DFT results

F2O2Pd [P-1] (2 GPa) was studied in HSE06+D3, where its lattice constant a equals 4.668 Å, its lattice constant b equals 5.308 Å, its lattice constant c equals 5.591 Å, its density equals 4.861 g/cm³, its mean distance to the nearest neighbour equals 1.690 Å and its shortest distance from F to its first shell of neighbours equals 1.966 Å.
HfPt2Se5Te [Cm] was studied in rev-vdW-DF2, where its calculated smallest direct gap equals 0.382 eV.
Within SCAN+rVV10, rutile-type PdF2 [P42/mnm] (started as Pnnm) is found to have a volume of 13.2 Å³ per atom. In experiments on it, the volume is 13.64 Å³/atom (diffraction).
Within MS-PBEl, Cd4SeTe4Zn [Cm] is found to have a mean electron mass of 0.08 electron masses.
Within BEEF-vdW, C34H28N4 [C2/m] (1.5 GPa) is found to have a calculated smallest direct gap of 0.888 eV.
Bi6S2Te7 [C2/m] (-1.5% biaxial strain in the (100) plane) was studied in r2SCAN+D3(BJ), where its energy relative to the unstrained cell equals 3.534 meV/atom and its mean in-plane stress, positive in tension equals -1.117 GPa.
Within vdW-DF3-opt1, C8CoRu3Sc4 [I-42m] is found to have a volume of 11.1 Å³ per atom.
Bi2CuSn [I-42d] was studied in PBEsol, where its energy of formation equals 0.23 eV per atom.
Within r2SCAN+rVV10, GeSeSnTe [R3m] is found to have a calculated smallest direct gap of 0.429 eV.
Within r2SCAN, Cl2CsHgNO3 [P63/mmc] is found to have a volume of 21.8 Å³ per atom.
N3TaV2 [R32] was studied in TM, where its volume equals 9.4 Å³ per atom.
Within PET-OMat-S (machine-learned potential), Li2Na2O2S2Ti [C2/m] (4 GPa) is found to have a volume of 13.2 Å³ per atom.
rock-salt GaTe [Fm-3m] was studied in WC, where its density of states within about 0.2 eV of the Fermi level equals 0.381 states/eV per atom and its mean Fermi velocity equals 11.91 10⁵ m/s.
Within HSE06, CaLaNi2Si4 [Amm2] is found to have a volume of 17.3 Å³ per atom.
Within HISS, Al5Pd2Pt [I4/mmm] is found to have a calculated band gap of 0.00 eV.
ScInPbI6 [P312] was studied in r2SCAN (remark: without LO-TO splitting), where its top optical phonon equals 191 cm⁻¹.
CdTe2Zn [R3m] was studied in HSE06@PBE, where its calculated band gap equals 1.59 eV.
Within PBEsol, Cs2F6KSb [Fm-3m] is found to have a median energy of the optical transitions of 10.82 eV.
Within r2SCAN+rVV10, PtAs2O2 [R-3m] is found to have a density of 7.686 g/cm³, a mean distance to the nearest neighbour of 2.186 Å, a lattice constant a of 3.059 Å, a lattice constant c of 30.15 Å and a mean distance from the As site to its first shell of neighbours of 2.421 Å.
IrMnSnTi [F-43m] was studied in optB88-vdW+SOC (remark: doubtful: the gap is so narrow that the bands may be inverted), where its mean electron mass equals 1.55 electron masses.
AlMn3Te6 [Pm] (4.5 GPa) was studied in HSE06 (remark: doubtful: the run may have ended in a false, metastable or unconverged electronic or spin state), where its net moment equals 1.01 μB per atom.
Ga7P6Sb [Cm] was studied in r2SCAN, where its volume equals 21.3 Å³ per atom.
Cu3Sn [I4/mmm] was studied in PBEsol+SOC, where its energy of formation equals 0.02 eV per atom. Experimentally, Cu3Sn (ε) has a formation enthalpy of -31 kJ/mol (298 K).
ClFNa [I4/mmm] (+1.6% isotropic strain within the (110) plane) was studied in mBEEF, where its mean electron mass equals 1.23 electron masses.